| Formula | Space group | Theory | Remark | Result | experiment |
|---|---|---|---|---|---|
| BiMg2ScO6 | R3 | DFT-r2SCAN | - | ω_max 684 cm⁻¹; highest Γ-point LO phonon wavenumber 684 cm⁻¹; phonon band center 365 cm⁻¹; Debye temperature Θ_D based on the mean phonon frequency ⟨ω⟩ 700 K; maximum phonon gap 51 cm⁻¹; zero-point vibrational energy (ZPVE) 67.9 meV per atom | - |
| Bi4O3(BO3)2 | P21/c | DFT-r2SCAN | - | ω_max 1330 cm⁻¹; highest Γ-point LO phonon wavenumber 1330 cm⁻¹; phonon band center 394 cm⁻¹; Debye temperature Θ_D based on the mean phonon frequency ⟨ω⟩ 755 K; maximum phonon gap 259 cm⁻¹; zero-point vibrational energy (ZPVE) 73.2 meV per atom | - |
| HgZnSe2 | Cm | r2SCAN+rVV10 | - | ω_max 233 cm⁻¹; highest Γ-point LO phonon wavenumber 233 cm⁻¹; phonon band center 128 cm⁻¹; Debye temperature Θ_D based on the mean phonon frequency ⟨ω⟩ 245 K; maximum phonon gap 0 cm⁻¹; zero-point vibrational energy (ZPVE) 23.7 meV per atom | - |
| Rb2PdH4 | P4_2/mnm | DFT-r2SCAN | - | ω_max 1874 cm⁻¹; phonon band center 604 cm⁻¹; Debye temperature Θ_D based on the mean phonon frequency ⟨ω⟩ 1158 K; maximum phonon gap 669 cm⁻¹; zero-point vibrational energy (ZPVE) 112.2 meV per atom; mass-specific isochoric heat capacity at 298 K 0.378 J/(g K) | - |
| cotunnite-type BaBrCl | - | r2SCAN+rVV10 | - | ω_max 189 cm⁻¹; highest Γ-point LO phonon wavenumber 189 cm⁻¹; phonon band center 103 cm⁻¹; Debye temperature Θ_D based on the mean phonon frequency ⟨ω⟩ 198 K; maximum phonon gap 0 cm⁻¹; zero-point vibrational energy (ZPVE) 19.2 meV per atom | - |
| ordered TiGe0.25Si0.75 | P2_1/m | DFT-r2SCAN | may be too low, without LO-TO splitting | ω_max 464 cm⁻¹ | - |
| Ca(NH2)2 | P2_1/c | DFT-r2SCAN | - | ω_max 3489 cm⁻¹; phonon band center 1037 cm⁻¹; Debye temperature Θ_D based on the mean phonon frequency ⟨ω⟩ 1990 K; maximum phonon gap 1823 cm⁻¹; zero-point vibrational energy (ZPVE) 192.9 meV per atom; mass-specific isochoric heat capacity at 298 K 1.38 J/(g K) | - |
| CoInF5 | C2/c | r2SCAN+U | - | ω_max 645 cm⁻¹; highest Γ-point LO phonon wavenumber 645 cm⁻¹; phonon band center 261 cm⁻¹; Debye temperature Θ_D based on the mean phonon frequency ⟨ω⟩ 500 K; maximum phonon gap 17 cm⁻¹; zero-point vibrational energy (ZPVE) 48.5 meV per atom | - |
| SrCo2(AsO4)2 | P-1 | r2SCAN+U | - | ω_max 911 cm⁻¹; highest Γ-point LO phonon wavenumber 911 cm⁻¹; phonon band center 370 cm⁻¹; Debye temperature Θ_D based on the mean phonon frequency ⟨ω⟩ 710 K; maximum phonon gap 191 cm⁻¹; zero-point vibrational energy (ZPVE) 68.8 meV per atom | - |
| Ba4CoRe2O12 | R-3m | r2SCAN+U | - | ω_max 842 cm⁻¹; highest Γ-point LO phonon wavenumber 840 cm⁻¹; phonon band center 316 cm⁻¹; Debye temperature Θ_D based on the mean phonon frequency ⟨ω⟩ 606 K; maximum phonon gap 53 cm⁻¹; zero-point vibrational energy (ZPVE) 58.8 meV per atom | - |
| Li2CuO2 | Immm | DFT-r2SCAN | - | ω_max 688 cm⁻¹; highest Γ-point LO phonon wavenumber 668 cm⁻¹; phonon band center 393 cm⁻¹; Debye temperature Θ_D based on the mean phonon frequency ⟨ω⟩ 753 K; maximum phonon gap 0 cm⁻¹; zero-point vibrational energy (ZPVE) 73.0 meV per atom | - |
| La2O2(O2) | C2/m | DFT-r2SCAN | - | ω_max 870 cm⁻¹; phonon band center 288 cm⁻¹; Debye temperature Θ_D based on the mean phonon frequency ⟨ω⟩ 552 K; maximum phonon gap 338 cm⁻¹; zero-point vibrational energy (ZPVE) 53.6 meV per atom; mass-specific isochoric heat capacity at 298 K 0.366 J/(g K) | - |
| stannite Ag2CdGeSe4 | I-42m | r2SCAN+rVV10 | has imaginary modes; may be too low, without LO-TO splitting | ω_max 283 cm⁻¹ | - |
| Gd3AlO6 | Cmc21 | DFT-r2SCAN | - | ω_max 775 cm⁻¹; highest Γ-point LO phonon wavenumber 775 cm⁻¹; phonon band center 341 cm⁻¹; Debye temperature Θ_D based on the mean phonon frequency ⟨ω⟩ 655 K; maximum phonon gap 59 cm⁻¹; zero-point vibrational energy (ZPVE) 63.5 meV per atom | - |
| SrCu2GeSe4 | Ama2 | DFT-r2SCAN | - | ω_max 284 cm⁻¹; highest Γ-point LO phonon wavenumber 284 cm⁻¹; phonon band center 138 cm⁻¹; Debye temperature Θ_D based on the mean phonon frequency ⟨ω⟩ 264 K; maximum phonon gap 40 cm⁻¹; zero-point vibrational energy (ZPVE) 25.6 meV per atom | Debye temperature 240 K (polycrystal, calorimetric, Cp/T against T^2) |
| BiSe2 | C2/m | r2SCAN+rVV10 | - | ω_max 266 cm⁻¹; phonon band center 112 cm⁻¹; Debye temperature Θ_D based on the mean phonon frequency ⟨ω⟩ 215 K; maximum phonon gap 63 cm⁻¹; zero-point vibrational energy (ZPVE) 20.8 meV per atom; mass-specific isochoric heat capacity at 298 K 0.198 J/(g K) | - |
| AlSiS | R-3m | r2SCAN+rVV10 | - | ω_max 525 cm⁻¹; phonon band center 296 cm⁻¹; Debye temperature Θ_D based on the mean phonon frequency ⟨ω⟩ 567 K; maximum phonon gap 27 cm⁻¹; zero-point vibrational energy (ZPVE) 55.0 meV per atom; mass-specific isochoric heat capacity at 298 K 0.711 J/(g K) | - |
| CaZnGe2O6 | C2/c | DFT-r2SCAN | - | ω_max 892 cm⁻¹; highest Γ-point LO phonon wavenumber 892 cm⁻¹; phonon band center 381 cm⁻¹; Debye temperature Θ_D based on the mean phonon frequency ⟨ω⟩ 731 K; maximum phonon gap 182 cm⁻¹; zero-point vibrational energy (ZPVE) 70.9 meV per atom | - |
| LaAgOS | P4bm | DFT-r2SCAN | - | ω_max 544 cm⁻¹; phonon band center 195 cm⁻¹; Debye temperature Θ_D based on the mean phonon frequency ⟨ω⟩ 375 K; maximum phonon gap 8 cm⁻¹; zero-point vibrational energy (ZPVE) 36.4 meV per atom; mass-specific isochoric heat capacity at 298 K 0.307 J/(g K) | - |
| Al2WO6 | P-31m | DFT-r2SCAN | - | ω_max 893 cm⁻¹; phonon band center 460 cm⁻¹; Debye temperature Θ_D based on the mean phonon frequency ⟨ω⟩ 882 K; maximum phonon gap 8 cm⁻¹; zero-point vibrational energy (ZPVE) 85.5 meV per atom; mass-specific isochoric heat capacity at 298 K 0.450 J/(g K) | - |
| TiCoP | Pnma | DFT-r2SCAN | may be too low, without LO-TO splitting | ω_max 449 cm⁻¹ | - |
| vacancy-ordered double perovskite Cs2PtCl6 | Fm-3m | r2SCAN+rVV10 | - | ω_max 333 cm⁻¹; phonon band center 156 cm⁻¹; Debye temperature Θ_D based on the mean phonon frequency ⟨ω⟩ 300 K; maximum phonon gap 117 cm⁻¹; zero-point vibrational energy (ZPVE) 29.0 meV per atom; mass-specific isochoric heat capacity at 298 K 0.313 J/(g K) | - |
| pyrochlore Tm2Ru2O7 | - | DFT-r2SCAN | may be too low, without LO-TO splitting | ω_max 736 cm⁻¹ | - |
| AgPdMoO5 | C2/c | DFT-r2SCAN | has imaginary modes; may be too low, without LO-TO splitting | ω_max 910 cm⁻¹ | - |
| YInSe3 | P3m1 | r2SCAN+rVV10 | - | ω_max 266 cm⁻¹; highest Γ-point LO phonon wavenumber 266 cm⁻¹; phonon band center 137 cm⁻¹; Debye temperature Θ_D based on the mean phonon frequency ⟨ω⟩ 263 K; maximum phonon gap 23 cm⁻¹; zero-point vibrational energy (ZPVE) 25.5 meV per atom | - |
| FeCo3 | P4/mmm | DFT-r2SCAN | - | ω_max 314 cm⁻¹; phonon band center 219 cm⁻¹; Debye temperature Θ_D based on the mean phonon frequency ⟨ω⟩ 419 K; maximum phonon gap 0 cm⁻¹; zero-point vibrational energy (ZPVE) 40.7 meV per atom; mass-specific isochoric heat capacity at 298 K 0.389 J/(g K) | - |
| BaAg2VS4 | I222 | DFT-r2SCAN | may be too low, without LO-TO splitting | ω_max 437 cm⁻¹ | - |
| La2B8O15 | P2/c | DFT-r2SCAN | - | ω_max 1345 cm⁻¹; highest Γ-point LO phonon wavenumber 1344 cm⁻¹; phonon band center 632 cm⁻¹; Debye temperature Θ_D based on the mean phonon frequency ⟨ω⟩ 1213 K; maximum phonon gap 0 cm⁻¹; zero-point vibrational energy (ZPVE) 117.6 meV per atom | - |
| ScFeSi | Pnma | DFT-r2SCAN | - | ω_max 398 cm⁻¹; phonon band center 240 cm⁻¹; Debye temperature Θ_D based on the mean phonon frequency ⟨ω⟩ 460 K; maximum phonon gap 43 cm⁻¹; zero-point vibrational energy (ZPVE) 44.6 meV per atom; mass-specific isochoric heat capacity at 298 K 0.515 J/(g K) | - |
| SrMoSiO5 | C2/c | r2SCAN+U | - | ω_max 986 cm⁻¹; highest Γ-point LO phonon wavenumber 974 cm⁻¹; phonon band center 408 cm⁻¹; Debye temperature Θ_D based on the mean phonon frequency ⟨ω⟩ 783 K; maximum phonon gap 115 cm⁻¹; zero-point vibrational energy (ZPVE) 75.9 meV per atom | - |
| kröhnkite-type Na2Mn(SO4)2·2H2O | - | r2SCAN+U | - | ω_max 3408 cm⁻¹; highest Γ-point LO phonon wavenumber 3408 cm⁻¹; phonon band center 710 cm⁻¹; Debye temperature Θ_D based on the mean phonon frequency ⟨ω⟩ 1361 K; maximum phonon gap 1599 cm⁻¹; zero-point vibrational energy (ZPVE) 132.0 meV per atom | - |
| CuCoPtS4 | Imma | DFT-r2SCAN | - | ω_max 410 cm⁻¹; phonon band center 257 cm⁻¹; Debye temperature Θ_D based on the mean phonon frequency ⟨ω⟩ 493 K; maximum phonon gap 0 cm⁻¹; zero-point vibrational energy (ZPVE) 47.8 meV per atom; mass-specific isochoric heat capacity at 298 K 0.340 J/(g K) | - |